Calculated properties

Calculations on the (10-10) Pb5Sb surface in R32 (3.4 Å thick layer) with LDA yield a computed band gap of 0.00 eV. Calculations on the (110) surface of TiWRu2 in P4/mmm (12.5 Å film) with PBEsol yield a computed band gap of 0.00 eV. Calculations on AlSb with r2SCAN yield a computed band gap of 1.52 eV. As measured, it has a band gap of 1.62 eV (300 K). Calculations on a (110) thin film of LiCl (roughly 7 Å in thickness, outermost Li sites occupied by Na) with PBE yield a computed band gap of 4.51 eV. Calculations on RbCsClI in R3m with PBE yield a computed band gap of 3.81 eV. Calculations on the (11-20) surface of In4AlP3As2 in R3m (8.2 Å film) with PBE yield a computed band gap of 1.29 eV. With HSE06@PBE, we obtain for the (001) Li4PH surface in I41/a (6.0 Å thick layer) a computed band gap of 2.29 eV. With PBE0@PBE, we obtain for the (0001) surface of corundum-type In2O3 in R-3c (9.7 Å film) a computed band gap of 3.52 eV. Measurements on bulk In2O3 (corundum (α), R-3c) find an optical gap of 3.7 eV. Calculations on Cd2Hg8S8TeSe in Pm with LDA yield a computed band gap of 0.00 eV. With HSE06@PBE, we obtain for HgCd2Zn3S6 in P1 a computed band gap of 2.21 eV. Calculations on the (11-20) GaAlO3 surface in R3c (9.7 Å thick layer) with LDA yield a computed band gap of 2.38 eV. Measurements on GaAlO3 (alloy, R-3c) find a band gap of 6.45 eV (film, XPS energy-loss onset). Calculations on Na2Cs2SiO4 in P-1 with HSE06 yield a computed band gap of 4.40 eV. Calculations on the (010) Al2Ba3Si2 surface in Immm (12.5 Å thick layer) with PBE yield a computed band gap of 0.00 eV. Calculations on BVS4 in I-4 with HSE06 yield a computed band gap of 1.49 eV. Calculations on Bi3AlGa2 in I-4m2 with PBEsol yield a computed band gap of 0.00 eV. Calculations on the (110) Ge surface in Ia-3 (9.8 Å thick hydrogen-passivated film) with BLYP yield a computed band gap of 0.00 eV. With HSE06, we obtain for an ultrathin sheet of Pt3SeS5 a computed band gap of 2.60 eV. With PBE0@PBE, we obtain for the (11-20) surface of RbBa2PCl2 in P-6m2 (8.9 Å film) a computed band gap of 2.20 eV. Calculations on the (10-10) w-BN surface in P63mc (11.1 Å thick layer) with GLLB-SC yield a computed band gap of 6.26 eV. When bulk BN (P63/mmc) is measured, the optical gap is 5.96 eV (deep-UV photoluminescence). With PBEsol, we obtain for GaAgNBr in R3m a computed band gap of 0.00 eV. With PBEsol, we obtain for In2PAs in I-42d a computed band gap of 0.00 eV. With LDA, we obtain for a (11-20) thin film of PtK2C2 (thickness: approx. 10 Å, indexing: ordered cell, substitution: Cs for outermost K) a computed band gap of 0.88 eV. Calculations on the (100) NbNO surface in I41md (5.9 Å thick layer) with PBEsol yield a computed band gap of 1.22 eV. In experiments on NbNO (P21/c), the band gap is 2.3 eV (film, 40 nm, (100) face, absorption edge from transmittance and reflectance). With HSE06@PBE, we obtain for HfCa2GeO6 in Fm-3m a computed band gap of 6.32 eV. Calculations on ZrMgLi2O4 in I-4m2 with HSE06 yield a computed band gap of 4.71 eV. Calculations on a sheet of CdTiBr3Cl3 with HSE03 yield a computed band gap of 2.63 eV. With PBEsol, we obtain for GaInN2 in R-3m a computed band gap of 0.28 eV. As measured, In0.5Ga0.5N (alloy, wurtzite, P63mc) has a band gap of 1.75 eV (film, 295 K, optical absorption). With HSE06, we obtain for zincblende SiGe a computed band gap of 1.11 eV. In experiments on Si0.5Ge0.5 (alloy, amorphous), the optical gap is 1.43 eV (film, hydrogenated a-Si,Ge:H, about 50 at.% Ge, magnetron sputtered, Tauc plot). Calculations on GaSn in P63/mmc with LDA yield a computed band gap of 0.00 eV. With PBE+D3, we obtain for Bi2O2Se in I4/mmm a computed band gap of 0.38 eV. Calculations on Ga2Te3 in Cc with PBE yield a computed band gap of 0.60 eV. Experimentally, Ga2Te3 (F-43m) has a band gap of 1.1 eV (298 K). Calculations on rocksalt BaSe with r2SCAN yield a computed band gap of 2.39 eV. Experimentally, it has a band gap of 3.6 eV.